First-principles data

When unstrained NbS (NiAs type, P63/mmc) is measured, a = 3.33, c = 6.39 Å. Within r2SCAN, NiAs-type niobium monosulfide (+1.5% [1-100] uniaxial strain) is found to have a lattice constant a of 3.329 Å, a lattice constant c of 6.611 Å, a density of 6.611 g/cm³, a mean distance to the nearest neighbour of 2.526 Å, a shortest distance from S to its first shell of neighbours of 2.526 Å and a longest distance from S to its first shell of neighbours of 2.530 Å.

AgBiSb2Te4 (space group #47) was studied in MS-PBEl (remark: doubtful: it includes the strain energy of another functional's geometry), where its energy relative to the I4/mmm order equals -1.103 meV/atom.

BaNbS3 (space group #221) ((001) in-plane biaxial strain of +1.5%, no out-of-plane cell relaxation) was studied in HSE06, where its density of states within about 0.2 eV of the Fermi level equals 0.238 states/eV per atom, its energy relative to the unstrained cell equals 6.954 meV/atom and its mean in-plane stress, positive in tension equals 3.113 GPa.

Within HSE06+BSE, CH4N2Se (space group P21212) (at 3 GPa) is found to have a binding energy of the lowest direct exciton of 1.084 eV, an energy of the lowest bright exciton of 3.157 eV and a refractive index at 589 nm with excitons of 2.109.

Within PET-OMat-S (machine-learned potential), ScIrSi3 (space group I4mm) (remark: without LO-TO splitting) is found to have a top optical phonon of 448 cm⁻¹.

Within r2SCANh, In2Se5 (space group #9) (-3% [100] uniaxial strain) is found to have a computed smallest direct gap of 2.170 eV.

Within r2SCAN+D3(BJ), CuI6Rh (space group #12) is found to have a density of 5.957 g/cm³, a mean distance to the nearest neighbour of 2.617 Å, a lattice constant a of 7.110 Å, a lattice constant b of 11.29 Å, a lattice constant c of 7.136 Å and a β of the conventional cell of 115.4 °.

Measurements on NbSe2 (P-6m2) find a volume of 22.24 Å³/atom (diffraction). Within GFN1-xTB (tight binding), 1T-niobium diselenide is found to have a volume of 17.3 Å³ per atom.

CrHf2N6Nb3 (space group #156) was studied in MACE-MPA-0 (machine-learned potential), where its energy of formation equals -1.17 eV per atom.

Within r2SCAN+D3(BJ), Hf2Pt3SSe9 (space group #8) is found to have an energy of formation of -0.86 eV per atom.

Within PBEsol, CaPt2ZnGa (space group P4/nmm) is found to have an energy of formation of -0.79 eV per atom.

CdTa2 (space group #69) was studied in r2SCAN, where its bulk modulus equals 155 GPa.